{"compound": "Pb4FeSb6S14", "space_group": "P21/c", "method": "revPBE+D3", "remark": "D3 may have made this false", "Fe spin moment [Bohr magnetons]": 3.01}
{"compound": "calcite-type nickel carbonate", "method": "AM05", "volume per atom [A^3/atom]": 9, "lab value": "volume 8.98 Å³/atom (diffraction)"}
{"compound": "RbPb2Cl5", "space_group": "P21/c", "system": "structure relaxed with r2SCAN+rVV10", "method": "HSE06 with spin-orbit coupling", "theoretical smallest valence-to-conduction band separation at the same k-point [eV]": 4.09, "lab value": "band gap 4.83 eV (monoclinic)"}
{"compound": "β-pyrochlore CsOs2O6", "method": "revPBE", "net magnetization [μB/atom]": 0.0}
{"compound": "α-chromia", "method": "SCAN", "theoretical electronic band gap [eV]": 3.0, "lab value": "band gap 3.3 eV (crystalline)"}
{"compound": "scheelite-type lead tungstate", "space_group": "I41/a", "method": "rVV10", "volume per atom [A^3/atom]": 15, "lab value": "volume 14.91 Å³/atom (diffraction)"}
{"compound": "akimotoite (magnesium metasilicate)", "method": "AM05", "C33 [GPa]": 344, "C44 [GPa]": 99.0, "C66 [GPa]": 145, "lab value": "C33 382 GPa (ilmenite, single crystal), C44 106 GPa (ilmenite structure, 298 K), C66 152 GPa (ilmenite, single crystal)"}
{"compound": "beta-uranium trioxide", "space_group": "P21", "method": "PBE", "theoretical electronic band gap [eV]": 1.5, "lab value": "band gap 2.17 eV (experimental value quoted from Idriss)"}
{"compound": "Bi2CdS4", "space_group": "C2/m", "method": "r2SCAN+rVV10, corrected for spin-orbit coupling", "theoretical smallest valence-to-conduction band separation at the same k-point [eV]": 1.35}
{"compound": "CaF2 (calcium fluoride)", "space_group": "Fm-3m", "method": "revTPSS", "rigidity modulus μ of the isotropic aggregate [GPa]": 41.7, "orientation-averaged Young's modulus [GPa]": 107, "Poisson's ratio (polycrystalline average)": 0.280, "C11 [GPa]": 159, "C12 [GPa]": 41.7, "C13 [GPa]": 41.7, "lab value": "shear modulus 42.7 GPa, Young's modulus 110 GPa, Poisson's ratio 0.29 (cubic, polycrystal, 293 K), C11 164.2 GPa (298 K, adiabatic), C12 44.8 GPa (single crystal)"}
{"compound": "rock-salt calcium oxide", "space_group": "Fm-3m", "method": "BLYP", "bulk elastic modulus [GPa]": 102, "lab value": "bulk modulus 105.9 GPa (polycrystal, 298 K, adiabatic)"}
{"compound": "Pd(IO3)2 (palladium iodate)", "space_group": "Pbca", "method": "RPBE", "remark": "it relaxed far from the starting structure", "theoretical electronic band gap [eV]": 1.3}
{"compound": "Bi2Mo2O9", "space_group": "P21/c", "method": "HSEsol", "formation energy per atom [eV per atom]": -1.7}
{"compound": "zinc-blende ZnSe", "space_group": "F-43m", "method": "rev-vdW-DF2", "lattice parameter a [Å]": 5.698, "lab value": "a = 5.67 Å (298 K)"}
{"compound": "alpha-manganese orthosilicate", "method": "optB88-vdW", "Mn spin moment [Bohr magnetons]": 4.13, "lab value": "ordered moment 2.56 μB (tephroite, single crystal, for Mn, 20 K, M1 site, antiferromagnetic component, in applied magnetic field, polarized neutron diffraction)"}
{"compound": "KV4O10", "space_group": "Cmcm", "method": "vdW-DF-cx", "net magnetization [μB/atom]": 0.0}
{"compound": "Ti2AlC MAX phase", "method": "rVV10", "volume per atom [A^3/atom]": 14}
{"compound": "Ni2Mo3O8", "space_group": "P63mc", "method": "rVV10", "Ni spin moment [Bohr magnetons]": 1.51, "lab value": "ordered moment 1.47 μB (hexagonal, polar honeycomb M2Mo3O8 type, single crystal, for Ni, 2 K, single-crystal neutron diffraction)"}
{"compound": "kamiokite (Fe2Mo3O8)", "method": "PBE", "Fe spin moment [Bohr magnetons]": 3.33, "Mo spin moment [Bohr magnetons]": 0.07, "lab value": "ordered moment 4.61 μB (hexagonal polar, for Fe, 1.7 K, neutron powder diffraction)"}
{"compound": "cubic perovskite KMnF3", "space_group": "Pm-3m", "method": "r2SCAN", "rigidity modulus μ of the isotropic aggregate [GPa]": 31.8, "orientation-averaged Young's modulus [GPa]": 82.8, "Poisson's ratio (polycrystalline average)": 0.302, "C11 [GPa]": 127, "C12 [GPa]": 41.3, "C13 [GPa]": 41.3, "lab value": "shear modulus 32.5 GPa (VRH average of elastic constants of Aleksandrov et al.), Poisson's ratio 0.294 (cubic perovskite, 298 K, Hill average of single-crystal elastic constants, ultrasonic pulse), C11 115.3 GPa (perovskite, 293 K, sound velocity), C12 39.7 GPa (perovskite, 293 K, sound velocity)"}
{"compound": "tetragonal CsO2", "space_group": "I4/mmm", "method": "r2SCAN+D3", "lattice parameter a [Å]": 4.381, "c [Å]": 7.385, "lab value": "a = 6.29 Å (CaC2 type, larger face-centred tetragonal cell)"}
{"compound": "InVO4", "space_group": "Cmcm", "method": "MS2", "formation energy per atom [eV per atom]": -2.1}
{"compound": "In4(P2S6)3", "space_group": "P21/c", "method": "HSE06+D3", "formation energy per atom [eV per atom]": -0.5}
{"compound": "Sc5Ge3", "space_group": "P63/mcm", "method": "optB88-vdW", "formation energy per atom [eV per atom]": -0.9}
{"compound": "Bi4GeTe7", "space_group": "P-3m1", "method": "HSE06", "theoretical smallest valence-to-conduction band separation at the same k-point [eV]": 1.29, "lab value": "band gap 0.17 eV (layered, alternating Bi2Te3 quintuple and GeBi2Te4 septuple layers, PbBi4Te7 type, single crystal, 23 K, ARPES)"}
{"compound": "rock-salt SnTe", "space_group": "Fm-3m", "method": "HSE06", "theoretical electronic band gap [eV]": 0.2, "lab value": "band gap 0.3 eV (NaCl type)"}
{"compound": "TiRh", "space_group": "P4/mmm", "method": "LAK", "remark": "in its own antiferromagnetic order", "net magnetization [μB/atom]": 0.0}
{"compound": "hcp yttrium", "space_group": "P63/mmc", "method": "PBE0", "Y spin moment [Bohr magnetons]": 0.40}
{"compound": "KPb2Cl5 (potassium lead chloride)", "space_group": "P21/c", "system": "structure relaxed with r2SCAN+rVV10", "method": "CAM-B3LYP", "remark": "it relaxed far from the starting structure", "theoretical electronic band gap [eV]": 7.4, "lab value": "band gap 4.79 eV (monoclinic)"}
{"compound": "Sr2Si5N8", "space_group": "Pmn21", "method": "HSE06", "theoretical smallest valence-to-conduction band separation at the same k-point [eV]": 4.53, "lab value": "optical gap 4.4 eV (approximate, reflection spectrum)"}
{"compound": "Na2Te (sodium telluride)", "space_group": "Fm-3m", "method": "PBE0", "theoretical smallest valence-to-conduction band separation at the same k-point [eV]": 3.52}
{"compound": "rock-salt magnesium sulfide", "space_group": "Fm-3m", "method": "AM05", "lattice parameter a [Å]": 5.193, "lab value": "a = 5.191 Å (NaCl type)"}